ScGaIn2O6 (R3), shear strain of +1.8% between the [11-20] and [0001] directions; DFT (PBEsol); E(ε) − E(0) 0.806 meV atom⁻¹; shear stress σs 1.212 GPa
Sn6C5Ge (P3m1), pressurized to 4 GPa; revTPSS; DOS within ~0.4 eV of EF 0.150 states/eV per atom
In3Al2P4Sb (Cm); PET-OMAD-S (machine-learned potential); formation enthalpy -0.3 eV per atom
Ni4InBi (P-6m2); r2SCAN meta-GGA; unit-cell parameter a 4.330 Å; lattice parameter c 5.295 Å; volumetric mass density 10.79 g cm⁻³; mean distance to the closest neighbouring atom 2.518 Å
YGa4N5 (C2/m); MACE-MPA-0 (machine-learned potential) (remark: without LO-TO splitting); highest-frequency Γ mode without LO–TO splitting 596 cm-1
SbCrO3 (P4mm); rev-vdW-DF2; magnetization M 0.0 μ_B/atom
H4MnO2Br2 (C2/m), uniaxial strain ε = +2% along [010]; DFT (PBEsol) (remark: not the ground state); volume 14 Å^3/atom
VSe2, sheet, on the lattice of NbSe2; DFT (PBEsol); conduction band minimum below the vacuum level 5.5 eV
HfSeTe, two-dimensional structure; DFT (PBE); average in-plane Young's modulus Y2D 55.33 N/m
Hf2ZrCrN4 (Pmm2); MACE-MPA-0 (machine-learned potential); formation enthalpy -1.4 eV per atom
HfTa (Cmmm); LDA (VWN); DOS within ~0.2 eV of EF 1.698 states/eV per atom; ⟨vF⟩ 4.056 10⁵ m/s
CsCl-type TiFe; MACE-MPA-0 (machine-learned potential); volume 13 Å^3/atom [experimental value: volume 13.18 Å³/atom (diffraction)]
cubic barium zirconate (Pm-3m); DFT (PBE); average high-frequency dielectric constant 4.877 [experimental value: electronic permittivity 4]
HfZrSnSe6 (P3m1); DFT-LDA (remark: doubtful: the gap is so narrow that the bands may be crossed or inverted); calculated electronic band gap 0.1 eV
pyrite-type HAlO2; r2SCAN meta-GGA; volume 7 Å^3/atom [experimental value: HAlO2 (Pnma): volume 7.38 Å³/atom (diffraction)]
cobalt aluminate spinel, (001) plane strained biaxially by +3.6%; DFT (PBEsol); largest local magnetic moment (spin contribution) 2.341 μ_B; E(ε) − E(0) 19.24 meV atom⁻¹; average of the two in-plane principal stresses (tension taken as positive) 8.888 GPa [experimental value: unstrained CoAl2O4 (spinel, Fd-3m): ordered moment 1.9 μB (for Co, 3 K, neutron powder diffraction)]